Cd1 Se2 Zn1 (space group P-4m2), +1% (001) biaxial strain
functional: SevenNet-l3i5 (machine-learned potential)
atomic volume: 27 Å³/atom

B4 magnesium selenide, +2.25% [1-100] uniaxial strain
functional: PBEsol
atomic volume: 26 Å³/atom

Al3 Mo3 Nb1 Ta2 Ti3 (space group Cmm2)
functional: PBEsol
atomic volume: 16 Å³/atom

C1 Co2 Ru1 Sc1 (space group P4/mmm)
functional: optB88-vdW
atomic volume: 12 Å³/atom

Cu2 Hg1 O3 (space group R-3m)
functional: HSE06
atomic volume: 12 Å³/atom

Cs2 I4 Mg1 (space group I4/mmm)
functional: vdW-DF-C09
atomic volume: 45 Å³/atom

cubic antiperovskite Ca3GeO (space group Pm-3m), at 2 GPa
functional: HSE06
atomic volume: 20 Å³/atom
experimental value: Ca3GeO (Pm-3m) at ambient pressure: volume 21.14 Å³/atom (diffraction)

Pd2 V3 (space group I4/mmm)
functional: MACE-MPA-0 (machine-learned potential)
atomic volume: 14 Å³/atom

SrCa2SnO (space group P4/mmm)
functional: LAK
atomic volume: 25 Å³/atom

Ge1 Ru4 Si3 (space group R3), under 2 GPa pressure
functional: PET-OMat-S (machine-learned potential)
atomic volume: 13 Å³/atom

N2 O1 Zr2 (space group C2/m)
functional: MACE-MPA-0 (machine-learned potential)
atomic volume: 14 Å³/atom

Pt3Pd (space group I4/mmm)
functional: vdW-DF-C09
atomic volume: 15 Å³/atom